{"compound": "AlInGa4P3As3", "space_group": "P1", "method": "HSE06@PBE", "calculated VBM–CBM gap [eV]": 1.72}
{"compound": "anatase titania", "system": "(100) facet, d_slab = 7.5 Å", "method": "HSEsol", "calculated VBM–CBM gap [eV]": 3.83, "experiment": "bulk TiO2 (anatase, I41/amd): band gap = 3.2 eV"}
{"compound": "Ga2BAsSb2", "space_group": "Imm2", "system": "(100) surface, 4.0 Å film", "method": "r2SCAN", "calculated VBM–CBM gap [eV]": 1.10}
{"compound": "orthorhombic sodium silver niobium telluride NaAg2NbTe4", "space_group": "Fmm2", "method": "PBE0", "calculated VBM–CBM gap [eV]": 1.33}
{"compound": "ZrO2", "space_group": "P42/nmc", "system": "(100) surface, 3.6 Å film", "method": "PBE", "calculated VBM–CBM gap [eV]": 3.59, "experiment": "bulk ZrO2 (tetragonal, P42/nmc): band gap = 5.8 eV"}
{"compound": "tetragonal indium aluminum nitride InAlN2", "space_group": "I-42d", "system": "(110) facet, d_slab = 10.1 Å", "method": "PBE0@PBE", "calculated VBM–CBM gap [eV]": 2.67, "experiment": "Al0.5In0.5N (alloy, wurtzite, P63mc): optical gap = 2.56 eV (film, sputtered on sapphire, degenerate n-type 10^20-10^21 cm-3, Burstein-Moss shifted)"}
{"compound": "monoclinic hafnium zirconium sulfide Hf3ZrS8", "space_group": "P2/m", "method": "rev-vdW-DF2", "calculated VBM–CBM gap [eV]": 0.81}
{"compound": "Ir2NiSi6", "space_group": "Immm", "system": "(100) surface, 7.8 Å film", "method": "LDA", "calculated VBM–CBM gap [eV]": 0.00}
{"compound": "hexagonal close-packed rhenium", "system": "(11-20) facet, d_slab = 8.3 Å", "method": "LDA", "calculated VBM–CBM gap [eV]": 0.00, "experiment": "bulk Re (P63/mmc): band gap = 0 eV (a metal, no gap)"}
{"compound": "orthorhombic TaNbBi2 intermetallic", "space_group": "Imm2", "system": "(010) facet, d_slab = 3.9 Å", "method": "LDA", "calculated VBM–CBM gap [eV]": 0.00}
{"compound": "gold (Au)", "system": "(001) facet, d_slab = 6.1 Å", "method": "rSCAN", "calculated VBM–CBM gap [eV]": 0.00, "experiment": "bulk Au (Fm-3m): band gap = 0 eV (a metal, no gap)"}
{"compound": "hexagonal W2GeSi", "space_group": "P-6m2", "system": "(11-20) facet, d_slab = 7.8 Å", "method": "r2SCAN", "calculated VBM–CBM gap [eV]": 0.00}
{"compound": "Sc3In2N5", "space_group": "C2/m", "system": "(100) surface, 13.8 Å film", "method": "PBEsol", "calculated VBM–CBM gap [eV]": 0.00}
{"compound": "monoclinic BiSb3Se3Te3", "space_group": "Pm", "method": "HSE06@PBE", "remark": "doubtful: the gap is so narrow that the bands may be crossed or inverted", "calculated VBM–CBM gap [eV]": 0.13}
{"compound": "HfTiO4", "space_group": "I-4m2", "method": "HSE06", "calculated VBM–CBM gap [eV]": 3.65, "experiment": "HfTiO4 (orthorhombic, Pbcn): optical gap = 3.42 eV (film, annealed, indirect allowed transition, XPS Hf:Ti 0.38:0.62, optical absorption)"}
{"compound": "tetragonal Cs2PtClF5", "space_group": "I4mm", "method": "HSEsol", "calculated VBM–CBM gap [eV]": 4.21}
{"compound": "m-hafnia", "system": "(010) facet, d_slab = 10.3 Å", "method": "PBE", "calculated VBM–CBM gap [eV]": 1.76, "experiment": "bulk HfO2 (monoclinic, P21/c): band gap = 6.0 eV (approximate)"}
{"compound": "CaBGeP", "space_group": "P4/nmm", "system": "(100) surface, 8.0 Å film", "method": "LDA", "calculated VBM–CBM gap [eV]": 0.00}
{"compound": "orthorhombic RhNi4 intermetallic", "space_group": "Immm", "method": "PBEsol", "calculated VBM–CBM gap [eV]": 0.00}
{"compound": "tetragonal barium zirconium titanium oxide Ba2ZrTiO6", "space_group": "P4mm", "method": "HSE06", "calculated VBM–CBM gap [eV]": 3.81, "experiment": "Ba2ZrTiO6 (alloy, Pm-3m): band gap = 3.3 eV (diffuse reflectance)"}
{"compound": "monoclinic indium gallium aluminum nitride InGaAl2N4", "space_group": "Pm", "method": "GW (G0W0@PBE)", "calculated VBM–CBM gap [eV]": 2.64}
{"compound": "monoclinic YInB2N4", "space_group": "Cm", "system": "(010) facet, d_slab = 7.2 Å", "method": "PBEsol", "calculated VBM–CBM gap [eV]": 1.13}
{"compound": "half-Heusler TaFeSb", "space_group": "F-43m", "method": "HSE06", "remark": "doubtful: the run may have ended in a false, metastable or unconverged electronic or spin state", "calculated VBM–CBM gap [eV]": 1.55, "experiment": "band gap = 0.53 eV (room-temperature FTIR reflectance)"}
{"compound": "monoclinic cobalt diphosphide (CoP2)", "space_group": "P21/c", "system": "(010) facet, d_slab = 11.1 Å", "method": "B3LYP", "remark": "doubtful: the step to a band edge, which was taken from another method's bands, may not hold here", "calculated VBM–CBM gap [eV]": 0.98, "experiment": "bulk CoP2 (P21/c): band gap = 0.34 eV (powder, temperature dependence of resistivity)"}